Calculated properties

With PBE+D3(BJ), we obtain for tetradymite-type Sb2SeTe2 (+1% biaxial strain in the (0001) plane) a lowest Γ-point phonon frequency excluding acoustic modes (imaginary reported as negative) of 49.27 cm^-1.
With DFT-PBE, we obtain for cubic ordered Sr0.5Ca0.5TiO3 (space group Fm-3m) a theoretical minimum direct energy gap of 1.802 eV.
With DFT-PBE, we obtain for tetragonal LaSc2S4I (space group P4/mmm) a directionally averaged hole effective mass (harmonic mean) of 0.614 m0, a Hill-averaged shear modulus GH of 14.62 GPa, a Hill Young's modulus EH of 40.07 GPa, a stiffness matrix element C11 of 84.40 GPa and a stiffness matrix element C12 of 54.77 GPa.
Calculations on trigonal Au3PdSn4 (space group P-3m1) with MACE-MPA-0 (machine-learned potential) yield a B0 of 78 GPa.
With PW91, we obtain for wurtzite GaN (space group P63mc) a stiffness matrix element C44 of 85.79 GPa, a Hill-averaged Poisson ratio of 0.273, a calculated Vickers hardness (empirical relation) of 15.04 GPa, an isotropic aggregate VP of 7.446 km/s, a polycrystalline transverse sound velocity of 4.163 km/s and a θD from the mean sound velocity of 601.0 K. As measured, GaN (P63mc) has a C44 of 105 GPa (single crystal, 300 K), a Poisson's ratio of 0.23 (biaxial strain, survey of literature data, x-ray lattice strain), a Knoop hardness of 10.8 GPa (wurtzite, 300 K), a longitudinal speed of sound of 8 km/s (wurtzite), a transverse speed of sound of 4.444 km/s (single crystal, average of measured single-crystal elastic constants) and a Debye temperature of 600 K (wurtzite).
Calculations on hexagonal NbReS2Te2 (space group P-6m2) with rev-vdW-DF2 yield a unit cell dimension a of 3.408 angstrom, a cell parameter along the c axis of 13.12 angstrom, a D_calc of 7.529 g/cm3 and an average nearest-neighbor distance ⟨dNN⟩ of 2.608 angstrom.
With DFT (LDA), we obtain for β-lithium orthovanadate a theoretical band gap of 3.99 eV. In the lab, it shows an optical gap of 3.87 eV (single crystal, UV-visible transmission edge).
With DFT-PBEsol, we obtain for trigonal ordered Mg0.5Zn0.5S0.5Se0.5 (space group P3m1) (+1.6% uniaxial strain along [0001]) an avg. transverse strain εT of -0.444 %.
With DFT-PBE, we obtain for trigonal ordered ZnS0.5Se0.5 (space group P3m1) an atomic volume of 21.8 Å3/atom.
With PBE+D4, we obtain for c-boron nitride (+3% uniaxial strain along [111], other dimensions held) a strain energy of 15.16 meV atom⁻¹ and a uniaxial stress (tension positive) of 27.00 GPa.
With GFN1-xTB (tight binding), we obtain for wurtzite aluminum phosphide (space group P63mc) an atomic volume of 21.5 Å3/atom.
With DFT-r2SCAN, we obtain for monoclinic ordered Mg0.5Zn0.5O (space group C2/m) (+1% uniaxial strain along [010]) (remark: without LO-TO splitting) a maximum zone-center phonon frequency (no LO-TO splitting) of 589 cm^-1.